Calculated properties

- plattnerite (PbO2), +0.75% uniaxial strain parallel to [100]: r2SCAN meta-GGA unit-cell parameter c 3.400 Å, mass density 9.373 g/cm^3, ⟨d_NN⟩ 2.170 Å, d_min(O–first shell) 2.170 Å, maximum distance from O to its first-shell neighbors 2.178 Å, avg. transverse strain ε_T -0.296 % [observed: unstrained PbO2 (P42/mnm): a = 4.958, c = 3.388 Å (powder); unstrained PbO2 (tetragonal, P42/mnm): density = 9.37 g/cm³]
- IrO2 (P42/mnm), -1% uniaxial strain along [100]: r2SCAN meta-GGA unit-cell parameter c 3.164 Å, mass density 11.71 g/cm^3, ⟨d_NN⟩ 1.957 Å, d_min(Ir–first shell) 1.957 Å, maximum distance from Ir to its first-shell neighbors 1.993 Å, avg. transverse strain ε_T 0.425 % [observed: unstrained IrO2 (rutile, P42/mnm): a = 4.49, c = 3.14 Å; unstrained IrO2 (tetragonal, P42/mnm): density = 11.7 g/cm³ (298 K)]
- rhombohedral MgTe (No. 166), -1% uniaxial strain parallel to [11-20]: HSE06+D3 unit-cell parameter c 21.45 Å, mass density 3.843 g/cm^3, ⟨d_NN⟩ 2.772 Å, d_min(Te–first shell) 2.772 Å, maximum distance from Te to its first-shell neighbors 2.882 Å, avg. transverse strain ε_T 0.348 % [observed: unstrained MgTe (wurtzite, P63mc): density = 3.86 g/cm³ (calculated (X-ray) density)]
- rhombohedral Zn5Mg2STe6 (No. 160): DFT (PBEsol) (remark: doubtful) unit-cell parameter c 74.21 Å
- Pt8NiPd (P4/m), -0.8% biaxial strain in the (001) plane: r2SCAN meta-GGA (remark: doubtful: the cells may be in different spin or electronic states, so their differences needn't come from the stated change) unit-cell parameter c 3.953 Å, d_min(Pt–first shell) 2.648 Å, maximum distance from Pt to its first-shell neighbors 2.834 Å, perpendicular strain ε_⊥ along the (001) normal 1.285 %
- tetragonal Al4Ir5Ge (No. 123): DFT (PBEsol) (remark: doubtful: the k-mesh, or the interpolation on it, may be too coarse) unit-cell parameter c 15.80 Å
- rhombohedral ZrHfPb2O6 (No. 146): r2SCAN meta-GGA (remark: doubtful: two programs disagree under PBEsol) unit-cell parameter c 19.81 Å
- LaMnSbO6 (P312), -2% biaxial strain in the (10-10) plane: HSE06 hybrid DFT unit-cell parameter c 5.111 Å, mass density 5.930 g/cm^3, ⟨d_NN⟩ 1.954 Å, d_min(La–first shell) 2.401 Å, maximum distance from La to its first-shell neighbors 2.446 Å, perpendicular strain ε_⊥ along the (10-10) normal 1.692 %
- rhombohedral GeTiO3 (No. 148): r2SCAN meta-GGA (remark: doubtful: two programs disagree under PBEsol) unit-cell parameter c 20.29 Å
- MgZnO2 (P-6m2), +2% biaxial strain in the (10-10) plane: r2SCAN meta-GGA unit-cell parameter c 4.361 Å, mass density 4.460 g/cm^3, ⟨d_NN⟩ 1.999 Å, d_min(Mg–first shell) 1.997 Å, maximum distance from Mg to its first-shell neighbors 2.181 Å, perpendicular strain ε_⊥ along the (10-10) normal -2.433 %
- Be2SeTe (I-42d), +2.25% biaxial strain in the (100) plane: r2SCAN meta-GGA unit-cell parameter c 11.06 Å, mass density 4.585 g/cm^3, ⟨d_NN⟩ 2.323 Å, d_min(Te–first shell) 2.450 Å, maximum distance from Te to its first-shell neighbors 2.457 Å, perpendicular strain ε_⊥ along the (100) normal -1.764 %
- monoclinic Ba4PC (No. 10): r2SCAN meta-GGA (remark: doubtful: two programs disagree under PBEsol) unit-cell parameter c 8.251 Å
- tetragonal PbF4 (No. 139), +1% biaxial strain parallel to (001): rev-vdW-DF2 (remark: doubtful) unit-cell parameter c 7.990 Å [observed: unstrained PbF4 (SnF4 type, I4/mmm): a = 4.247, c = 8.03 Å]
- rhombohedral Hg2Cd3Se5 (No. 160), -0.5% biaxial strain parallel to (10-10): r2SCAN meta-GGA unit-cell parameter c 52.92 Å, mass density 6.489 g/cm^3, ⟨d_NN⟩ 2.657 Å, d_min(Hg–first shell) 2.669 Å, maximum distance from Hg to its first-shell neighbors 2.672 Å, perpendicular strain ε_⊥ along the (10-10) normal 0.556 %
- trigonal TiP2O6F2 (No. 164): HSE06+D3 (remark: doubtful: two programs disagree under rVV10) unit-cell parameter c 6.016 Å
- rhombohedral GaAlBaB2O7 (No. 146), -1.2% uniaxial strain parallel to [11-20]: r2SCAN meta-GGA unit-cell parameter c 25.10 Å, mass density 3.363 g/cm^3, ⟨d_NN⟩ 1.562 Å, d_min(Ga–first shell) 1.746 Å, maximum distance from Ga to its first-shell neighbors 1.865 Å, avg. transverse strain ε_T 0.235 %